1. NiTcO3 (space group R-3): r2SCAN+U (remark: the magnetic order is undecided) saturation magnetic polarisation Js 0.00 T, lowest energy among non-FM spin configurations, referenced to FM -175 meV per magnetic atom
2. α-Fe2O3: HSE06 average volume per atom 10 Å³ per atom [expt.: volume 10.06 Å³/atom (diffraction)]
3. Ba2PbTeO6 (space group R-3): PBEsol E_f -2.0 eV atom⁻¹
4. YNi2 (space group Fd-3m), (100) surface, no spin: r2SCAN surface energy γ 1.5 J/m²
5. h-ZrRuP: r2SCAN theoretical energy gap 0.0 eV [expt.: band gap 0 eV (a metal, no gap)]
6. Zr2NBr2 (space group R-3m): r2SCAN+rVV10 magnetization M 0.0 μ_B/atom
7. Sc2ZrS4 (space group Cmmm): r2SCAN+rVV10 average volume per atom 20 Å³ per atom
8. GdBiO4 (space group I41/a): r2SCAN+rVV10 magnetization M 0.0 μ_B/atom
9. KInGeTe4 (space group I-4): HSE06 theoretical energy gap 1.5 eV
10. MgIn2Te2I2 (space group P3m1): HSE06 theoretical minimum direct energy gap 2.24 eV
11. Cr2F9 (space group P1): r2SCANh theoretical minimum direct energy gap 0.57 eV, mass density 3.31 g/cm³
12. Li2CdS2 (space group P-4m2): HSEsol magnetization M 0.0 μ_B/atom